Ga5AlP5As (Pm, #6), Ge dopant on a Ga site (Ge(Ga)) (site 1 of 5), 1 out of 10; LDA; cell length a: 6.686 Å; unit-cell parameter b: 3.854 Å; length of lattice vector c: 9.403 Å; ⟨d_NN⟩ (dopant site, 4-fold coordination): 2.384 Å; ΔV/V (per-atom volumes): 0.374 %
PtPd2(001) slab (I4/mmm, #139), d_slab = 17.8 Å; PBEsol; E_vac − E_F: 5.18 eV
Si3C5 (P-43m, #215); PBE (remark: doubtful: it includes the strain energy of another functional's geometry); enthalpy of mixing ΔH_mix with respect to pure Fd-3m carbon and Fd-3m silicon: 151.3 meV per atom
CsCd4As3 (R-3m, #166); r2SCAN; density of states N(E) averaged over approximately E_F ± 0.4 eV: 0.071 states/eV per atom
Ta2CSe (Imm2); PBEsol; atomic volume: 14.2 Å^3/atom
WVO4 (Cmmm, #65); PBE; density of states N(E) averaged over approximately E_F ± 0.2 eV: 0.442 states/eV per atom; electron spin polarization in an energy window around E_F: 59.08 %; Hill-averaged shear modulus G_H: 111.4 GPa; Young's modulus E in the Hill approximation: 285.6 GPa; largest atomic spin magnetic moment: 1.675 Bohr magnetons
MgAl2N2(11-20) slab (R-3m, #166), d_slab = 7.6 Å; PET-OMat-S (machine-learned potential); γ_surf: 1.85 J/m^2
layered hexagonal AlN (P63/mmc), (11-20) surface, 16.5 Å film; PBE; EA: 2.49 eV; vs expt.: AlN (wurtzite, P63mc): electron affinity = 1.9 eV (298 K)
CuI (P3m1), sheet, 2 layers; HSE06; calculated direct band gap: 3.168 eV; vs expt.: bulk CuI (zincblende, F-43m): band gap = 3.1 eV
NiCuAl (P3m1, #156), neutral antisite Ni on the Cu sublattice (Ni(Cu)), supercell of 27 atoms; PBEsol; density of states N(E) averaged over approximately E_F ± 0.4 eV: 0.601 states/eV per atom
BaMn2Sb2 (I4/mmm, #139); LDA (remark: not the ground state); calculated VBM–CBM gap: 0.00 eV; vs expt.: band gap = 0.41 eV (tetragonal ThCr2Si2-type, four-probe electrical resistivity)
BiSbSe3(100) slab (Pnma, #62), d_slab = 11.6 Å; WC; IP: 5.26 eV
ZrPI (P3m1, #156), 2D sheet, 1-layer; AM05; m_h* (harmonic average over directions): 0.336 m_0
TiSnSSe3 (Pm, #6), Sc dopant on a Ti site (Sc(Ti)), 12.5% Sc substitution; r2SCAN+D3(BJ) (remark: doubtful); density of states N(E) averaged over approximately E_F ± 0.4 eV: 0.236 states/eV per atom
Sn2Si2Ge3C(010) slab (Cm, #8), d_slab = 7.8 Å; PBE; average nearest-neighbor distance ⟨d_NN⟩: 2.235 Å; slab thickness between the outermost nuclei: 7.560 Å; separation of the closest pair of atoms: 1.818 Å
Ni2AlAs (Pmn21, #31); MACE-MPA-0 (machine-learned potential); atomic volume: 13.5 Å^3/atom